Simulation summary

Ba3ZnHgP4 in Cm by vdW-DF-C09 => average volume per atom 26.0 Å^3/atom
Sr2IrN2 in I4/mmm by TM => average volume per atom 18.8 Å^3/atom
BaP3 in C2/m by GGA-PBEsol => average volume per atom 23.8 Å^3/atom
PbZrF6 (lead hexafluorozirconate) in Cmme by HSE => average volume per atom 14.3 Å^3/atom
ordered In0.5Ga0.5P0.5As0.5 in Pmm2 by r²SCAN => average volume per atom 24.2 Å^3/atom
WRuCuNi in Pmmm by r²SCAN => average volume per atom 12.8 Å^3/atom
La2SnGe2 in P4/mbm by r²SCAN => average volume per atom 26.5 Å^3/atom
Ti4SiBi2 in I4/mcm by r²SCAN => average volume per atom 19.4 Å^3/atom
Ti5SiCN3 in Imm2 by GGA-PBEsol => average volume per atom 10.7 Å^3/atom
AlN (aluminum nitride) in P-6m2 by r²SCAN+rVV10 => average volume per atom 11.9 Å^3/atom [lab value: AlN (P63mc): volume = 10.43 Å³/atom (diffraction)]
ordered MgAl0.5Ga1.5O4 in R-3m by HSE => average volume per atom 10.1 Å^3/atom
InPd2SbBi in C2/m by PET-OMat-S (machine-learned potential) => average volume per atom 23.3 Å^3/atom
ζ′-Ag2Ga by GGA-PBEsol => average volume per atom 16.3 Å^3/atom
ScNi2Ge3 in I4/mmm by r²SCAN => average volume per atom 15.5 Å^3/atom
CrPdAu2 in P4/mmm by GGA-PBEsol => average volume per atom 15.6 Å^3/atom
ScPbIO6 in P312 by GGA-PBEsol => average volume per atom 14.5 Å^3/atom
Nb4CrN5 in I4/m by r²SCAN+rVV10 => average volume per atom 10.4 Å^3/atom
Mg4Pb4Te3SSe4 in P1 by r²SCAN => average volume per atom 26.7 Å^3/atom
LaFe2AsN in Cmcm by r²SCAN => average volume per atom 14.3 Å^3/atom
Na5AsO4Te in P4/nmm by HSE => average volume per atom 20.2 Å^3/atom
Ca5MgTe6 in C2/m by GGA-PBEsol => average volume per atom 30.4 Å^3/atom
Cs3SO4F in P-43m by HSE => average volume per atom 23.6 Å^3/atom
TlCuTiTe3 in P2_1/m by GGA-PBEsol => average volume per atom 26.0 Å^3/atom
ScHfZnIn in P4mm by GGA-PBEsol => average volume per atom 19.3 Å^3/atom
Hf2Pd3In in P-3m1 by r²SCAN+rVV10 => average volume per atom 17.7 Å^3/atom
SrCu3O4 in Cmmm by r²SCAN => average volume per atom 13.3 Å^3/atom
MgPdF6 in R-3 by r²SCAN+D3(BJ)-ATM => average volume per atom 11.8 Å^3/atom [lab value: volume = 12.06 Å³/atom (diffraction)]
Hf2Cu2SnSiAsP in I212121 by SevenNet-0 (machine-learned potential) => average volume per atom 16.8 Å^3/atom
cubic boron arsenide by WC => average volume per atom 13.6 Å^3/atom [lab value: volume = 13.63 Å³/atom (diffraction)]
K2TlBr3 in Immm by PET-OMat-S (machine-learned potential) => average volume per atom 38.1 Å^3/atom
Co5Pd2 in C2/m by GGA-PBEsol => average volume per atom 11.8 Å^3/atom
BaSrGe3 in Cmcm by r²SCAN => average volume per atom 28.6 Å^3/atom